First-principles data

| formula | space group | case | theory | remark | result | expt. |
|---|---|---|---|---|---|---|
| monoclinic MgTl2SiTe3Se | Cm | - | HSEsol | doubtful: it includes the strain energy of another functional's geometry | mixing energy relative to MgTl2SiTe4 and MgTl2SiSe4 in the I-42m structure 4.346 meV/atom | - |
| TiRu3RhAl3 | P4mm | (110) surface, 8.5 Å film | PBEsol | - | surface formation energy 2.52 J/m^2 | - |
| trigonal Ti6GaSn2 | P31m | point defect C_{i}^{0}, 27-atom simulation cell, with respect to the elemental phases | optB88-vdW | doubtful: it includes the strain energy of another functional's geometry | formation energy E_f -0.64 eV | - |
| LaVO4 | P21/c | P substituting for O (site 2 of 4), 1 in 16 | OFR2 | - | total spin moment ms of the cell 1 μ_B; largest atomic spin magnetic moment 0.596 μ_B | - |
| monoclinic SrPb2O2Cl2 | C2/m | point defect V_{Pb}^{0}, 28-atom simulation cell, with respect to the elemental phases | HSE06 | doubtful: it includes the strain energy of another functional's geometry | formation energy E_f 4.19 eV | - |
| tetragonal BaGa3Al | I4mm | - | rev-vdW-DF2 | - | DOS within ~0.2 eV of EF 0.292 states/eV per atom | - |
| hexagonal K4Na2AsBi | P-6m2 | point defect Sn_{Bi}, on 1 of 4 sublattice sites | BLYP | doubtful: the moment doesn't fit the electron count, so bands are partly filled on this k-mesh | total spin moment ms of the cell 1.248 μ_B; largest atomic spin magnetic moment 0.418 μ_B | - |
| tetragonal Ba2SrHf2O7 | I4/mmm | point defect Sr_{Hf}^{0}, 24-atom simulation cell, with respect to the elemental phases | PET-OMat-S (machine-learned potential) | - | formation energy E_f 9.46 eV | - |
| rhombohedral FrLuS2 (11-20) surface | R-3m | 4.0 Å thick film | sX-LDA | - | VBM depth below vacuum 5.50 eV | - |
| monoclinic ordered PbS0.5Se0.25Te0.25 | Pm | point defect V_{Te}^{0}, 32-atom simulation cell, with respect to the elemental phases | rVV10 | - | formation energy E_f 1.56 eV | - |
| tetragonal RuZn3 (100) surface | I4/mmm | 3.7 Å thick film | PBEsol+DMFT | - | largest long-lived d-shell local moment in the paramagnetic state 0.233 μ_B; largest instantaneous d-shell moment m_inst 1.311 μ_B; quasiparticle mass enhancement 1.243 | - |
| Cd2HgO3 | R-3m | (11-20) surface, 5.1 Å film | r²SCAN+rVV10 | - | surface formation energy 0.97 J/m^2 | - |
| tetragonal Nb3B2 | P4/mbm | - | LDA | - | DOS within ~0.4 eV of EF 0.333 states/eV per atom | - |
| orthorhombic Cu2SiS3 | Fdd2 | point defect I_{S} (site 3 of 3), on 1 of 12 sublattice sites | HSE06 | - | theoretical max. energy gap near EF 0.937 eV; theoretical energy gap between occupied and unoccupied states 0.937 eV; total spin moment ms of the cell 1 μ_B; largest atomic spin magnetic moment 0.171 μ_B | undoped Cu2SiS3 (Cc): band gap = 2.56 eV (powder) |
| orthorhombic Hf2Nb2CN2 | Imm2 | point defect V_{Nb}^{0} (5-fold site), 35-atom simulation cell, with respect to the elemental phases | r²SCAN | - | formation energy E_f 3.67 eV | - |
| rhombohedral Sc4RhPd2Ag | R-3m | - | HSE06 | - | theoretical bandgap energy 0.00 eV | - |
| tetragonal Rb2VCl5Br | I4mm | point defect v_{Br}^{0}, 36 atoms/cell | vdW-DF-cx | - | DOS within ~0.4 eV of EF 0.451 states/eV per atom; electron spin polarization in an energy window around EF 99.67 %; total spin moment ms of the cell 5 μ_B; largest atomic spin magnetic moment 1.321 μ_B | - |
| YTiPt6 | P4/mmm | neutral Pt vacancy (next to 8 Pt and 4 Ti), 32-atom cell, from the pure elements | PBEsol | - | formation energy E_f 2.34 eV | - |
| monoclinic Mg2YGa4 (001) surface | C2/c | 8.6 Å thick film | HSE06 | doubtful: it includes the strain energy of another functional's geometry | surface formation energy 0.94 J/m^2 | - |
| cubic HfMn4Al | F-43m | point defect Fe_{Mn}, on 1 of 16 sublattice sites | r²SCAN | doubtful | DOS within ~0.4 eV of EF 0.832 states/eV per atom; electron spin polarization in an energy window around EF -11.19 %; largest atomic spin magnetic moment 2.825 μ_B | - |
| ScRh2Si | I4/mmm | neutral Sc vacancy, 32-atom cell | r²SCAN | - | average outward movement of the atoms coordinating the defect site -0.089 Å; greatest distance moved by any host atom 0.092 Å | - |
| Ba2BiTaO6 | R-3 | W substituting for Ta, 1 in 4 | rSCAN | - | theoretical max. energy gap near EF 1.799 eV; theoretical energy gap between occupied and unoccupied states 0.327 eV | Ba2BiTaO6 (R-3): band gap = 3.2 eV (film, 40 nm, optical absorption) |
| orthorhombic La3Pd (110) surface | Cmcm | 11.0 Å thick film | PBEsol | - | DOS within ~0.4 eV of EF 1.403 states/eV per atom | - |
| orthorhombic Ag2SiS3 | Cmc21 | point defect Fe_{Si}, on 1 of 6 sublattice sites | PBEsol | - | substitutional energy 1.54 eV | - |
| monoclinic Sr6ZnIn | C2/m | - | HSE06 | - | DOS within ~0.4 eV of EF 0.725 states/eV per atom | - |
| monoclinic CdZn5S6 | Cm | point defect V_{Zn}^{0} (site 4 of 5), 24 atoms/cell | SCAN | doubtful: the moment doesn't fit the electron count, so bands are partly filled on this k-mesh | total spin moment ms of the cell 1.672 μ_B; largest atomic spin magnetic moment 0.295 μ_B | - |
| tetragonal ordered Mg0.25Hg0.25Zn0.5Te | I-4 | - | r²SCAN+rVV10 | - | theoretical max. energy gap near EF 1.311 eV; theoretical energy gap between occupied and unoccupied states 1.311 eV | - |
| trigonal ordered Cd0.25Zn0.75S0.625Se0.375 | P3m1 | point defect V_{S}^{0} (site 5 of 5), 48 atoms/cell | HSE06 | - | theoretical max. energy gap near EF 1.903 eV; theoretical energy gap between occupied and unoccupied states 1.903 eV | - |
| Ca7CuPt2O12 | C2 | Cl substituting for O (site 3 of 6), 1 in 24 | DSH | doubtful | theoretical max. energy gap near EF 3.950 eV | - |
| orthorhombic ordered InTe0.5S0.5 (110) surface | Pmn21 | 12.5 Å thick film | HSE06 | - | theoretical minimum direct energy gap 1.871 eV | - |
| rhombohedral Mg3IrO6 | R-3 | point defect Os_{Ir} (site 2 of 2), on 1 of 4 sublattice sites | r²SCAN+D3(BJ)-ATM | not the ground state | total spin moment ms of the cell 9 μ_B; largest atomic spin magnetic moment 1.324 μ_B | - |
| rhombohedral RuNbO4 | R-3m | point defect Nb_{Ru}^{0}, 24 atoms/cell | r²SCAN | - | average outward movement of the atoms coordinating the defect site 0.001 Å; greatest distance moved by any host atom 0.038 Å | - |